{"formula": "hexagonal Hf5Sc", "sg": "P-62m", "case": "substitutional Zr on the Sc site, 1 in 6", "xc": "DFT (PBEsol)", "D(E) averaged from about 0.4 eV below to about 0.4 eV above EF [states/eV per atom]": 0.837}
{"formula": "trigonal Al2Ga", "sg": "P-3m1", "case": "substitutional B on the Ga site, 1 in 9", "xc": "DFT (PBEsol)", "remark": "doubtful", "D(E) averaged from about 0.4 eV below to about 0.4 eV above EF [states/eV per atom]": 0.341}
{"formula": "Co2Pd3PtNi2", "sg": "Amm2", "xc": "rVV10", "D(E) averaged from about 0.4 eV below to about 0.4 eV above EF [states/eV per atom]": 1.301, "spin polarisation near the Fermi level [%]": -59.11, "maximum local spin moment [μB]": 1.898}
{"formula": "trigonal Ti2NaO3", "sg": "P-3m1", "case": "substitutional F on the O site (6-fold site), 16.7% F", "xc": "AM05", "D(E) averaged from about 0.4 eV below to about 0.4 eV above EF [states/eV per atom]": 0.573}
{"formula": "rhombohedral nickel monoaluminide (NiAl)", "sg": "R-3m", "case": "substitutional Cu on the Ni site, under +1.6% of biaxial strain in the (0001) plane ({111} on the underlying cubic axes), 1 in 16", "xc": "DFT (PBE)", "D(E) averaged from about 0.4 eV below to about 0.4 eV above EF [states/eV per atom]": 0.484}
{"formula": "PtNi3Si4", "sg": "Pmc21", "case": "neutral Pt interstitial, 32-atom cell", "xc": "r2SCAN meta-GGA", "D(E) averaged from about 0.4 eV below to about 0.4 eV above EF [states/eV per atom]": 0.273}
{"formula": "rhombohedral Au2S3I", "sg": "R-3m", "xc": "DFT (PBEsol)", "D(E) averaged from about 0.4 eV below to about 0.4 eV above EF [states/eV per atom]": 0.568}
{"formula": "trigonal palladium ditelluride (PdTe2)", "sg": "P-3m1", "case": "neutral Pd vacancy defect, 27-atom cell", "xc": "DFT (PBEsol)", "D(E) averaged from about 0.4 eV below to about 0.4 eV above EF [states/eV per atom]": 0.473}
{"formula": "trigonal Al2W3Ti3C4", "sg": "P-3m1", "xc": "PW91", "D(E) averaged from about 0.4 eV below to about 0.4 eV above EF [states/eV per atom]": 0.359}
{"formula": "rhombohedral Al2CoRu", "sg": "R-3m", "case": "substitutional Sn on the Al site (next to 2 Co and 6 Ru), 25% Sn", "xc": "r2SCAN meta-GGA", "D(E) averaged from about 0.4 eV below to about 0.4 eV above EF [states/eV per atom]": 0.237}
{"formula": "trigonal ordered Ge2.5Si0.5C", "sg": "P3m1", "case": "substitutional As on the Ge site (next to 3 Ge and 1 Si), 1 in 20", "xc": "r2SCAN+rVV10", "D(E) averaged from about 0.4 eV below to about 0.4 eV above EF [states/eV per atom]": 0.152}
{"formula": "HfTeSe", "sg": "P3m1", "case": "Cl substituting for Se, 1 in 9", "xc": "LDA+SOC", "D(E) averaged from about 0.4 eV below to about 0.4 eV above EF [states/eV per atom]": 0.283}
{"formula": "trigonal ordered HfS0.5SeTe0.5", "sg": "P3m1", "xc": "DFT (PBE)", "remark": "doubtful", "D(E) averaged from about 0.4 eV below to about 0.4 eV above EF [states/eV per atom]": 0.176}
{"formula": "Li2Mg", "sg": "Cmcm", "case": "neutral Li-on-Mg antisite, 36-atom cell", "xc": "DFT (PBE)", "D(E) averaged from about 0.4 eV below to about 0.4 eV above EF [states/eV per atom]": 0.487}
{"formula": "rhombohedral Ti2CN", "sg": "R-3m", "xc": "r2SCAN meta-GGA", "D(E) averaged from about 0.4 eV below to about 0.4 eV above EF [states/eV per atom]": 0.297}
{"formula": "trigonal MoTiS3Se", "sg": "P3m1", "case": "neutral Se-on-Mo antisite, 24-atom cell", "xc": "r2SCAN+D3(BJ)", "remark": "doubtful: the average over energy may be far from the value at the Fermi level itself, and can even change the other way", "D(E) averaged from about 0.4 eV below to about 0.4 eV above EF [states/eV per atom]": 0.314}
{"formula": "cubic trinickel tetrasulfide (Ni3S4)", "sg": "Fd-3m", "xc": "SCAN", "D(E) averaged from about 0.4 eV below to about 0.4 eV above EF [states/eV per atom]": 0.509}
{"formula": "L21 AlFe2Cr", "case": "neutral Fe-on-Al antisite, 32-atom cell", "xc": "DFT (PBEsol)", "remark": "doubtful", "D(E) averaged from about 0.4 eV below to about 0.4 eV above EF [states/eV per atom]": 1.009, "spin polarisation near the Fermi level [%]": 9.27, "total magnetization of the cell [μB]": 6.208, "maximum local spin moment [μB]": 2.438}
{"formula": "RhCuAl4", "sg": "I422", "case": "neutral Cu vacancy, 24-atom cell", "xc": "PW91", "D(E) averaged from about 0.4 eV below to about 0.4 eV above EF [states/eV per atom]": 0.443}
{"formula": "trigonal Pb2Ag5O6", "sg": "P-31m", "xc": "r2SCAN+rVV10", "D(E) averaged from about 0.4 eV below to about 0.4 eV above EF [states/eV per atom]": 0.095}
{"formula": "trigonal ordered Si0.5Sn0.5", "sg": "P3m1", "xc": "r2SCAN meta-GGA", "D(E) averaged from about 0.4 eV below to about 0.4 eV above EF [states/eV per atom]": 0.137}
{"formula": "LiNiP2O7", "sg": "C2", "case": "neutral O vacancy (site 3 of 4), 33-atom cell", "xc": "r2SCAN meta-GGA", "D(E) averaged from about 0.4 eV below to about 0.4 eV above EF [states/eV per atom]": 0.147, "spin polarisation near the Fermi level [%]": -34.51, "total magnetization of the cell [μB]": 5.001, "maximum local spin moment [μB]": 1.610}
{"formula": "hexagonal PtIrMn6", "sg": "P-6m2", "case": "under +1% of biaxial strain in the (0001) plane", "xc": "DFT (PBE)", "D(E) averaged from about 0.4 eV below to about 0.4 eV above EF [states/eV per atom]": 0.922}
{"formula": "alpha-molybdenum disilicide", "xc": "r2SCAN meta-GGA", "D(E) averaged from about 0.4 eV below to about 0.4 eV above EF [states/eV per atom]": 0.091}
{"formula": "tetragonal Cu2Ca3O4Cl2", "sg": "I4/mmm", "xc": "r2SCAN meta-GGA", "remark": "doubtful", "D(E) averaged from about 0.4 eV below to about 0.4 eV above EF [states/eV per atom]": 0.141}
{"formula": "cubic GaIn3Br3", "sg": "Pm-3m", "xc": "DFT-LDA", "remark": "doubtful", "D(E) averaged from about 0.4 eV below to about 0.4 eV above EF [states/eV per atom]": 0.278}
{"formula": "monoclinic V2Nb4C3", "sg": "C2/m", "case": "substitutional W on the vanadium site, 25% W", "xc": "DFT (PBE)", "D(E) averaged from about 0.4 eV below to about 0.4 eV above EF [states/eV per atom]": 0.530}
{"formula": "A15 Nb3Ge", "sg": "Pm-3n", "case": "neutral Nb vacancy, 32-atom cell", "xc": "TPSS", "remark": "doubtful", "D(E) averaged from about 0.4 eV below to about 0.4 eV above EF [states/eV per atom]": 0.909}
{"formula": "trigonal Si2CGe", "sg": "P3m1", "case": "neutral Ge-on-Si antisite (4-fold site), 36-atom cell", "xc": "optB88-vdW", "D(E) averaged from about 0.4 eV below to about 0.4 eV above EF [states/eV per atom]": 0.176}
{"formula": "rhombohedral Ag4SrAsSb", "sg": "R3m", "case": "substitutional Si on the As site, 1 in 4", "xc": "DFT-LDA", "D(E) averaged from about 0.4 eV below to about 0.4 eV above EF [states/eV per atom]": 0.187}
{"formula": "NbMoS4", "sg": "P-6m2", "case": "Sb substituting for S (next to 3 Nb), 25% Sb", "xc": "r2SCAN meta-GGA", "D(E) averaged from about 0.4 eV below to about 0.4 eV above EF [states/eV per atom]": 0.232}
{"formula": "bcc molybdenum", "xc": "r2SCAN meta-GGA", "D(E) averaged from about 0.4 eV below to about 0.4 eV above EF [states/eV per atom]": 0.581, "Hill shear modulus [GPa]": 127.3, "modulus of elasticity (Hill average) [GPa]": 330.5, "c11 [GPa]": 494.4, "c12 [GPa]": 161.5, "c44 [GPa]": 106.3, "experimental value": "shear modulus = 117 GPa (297 K), Young's modulus = 324 GPa (bcc), C11 = 463.7 GPa (bcc, 298 K), C12 = 158 GPa (single crystal, 300 K), C44 = 109 GPa (single crystal, 293 K)"}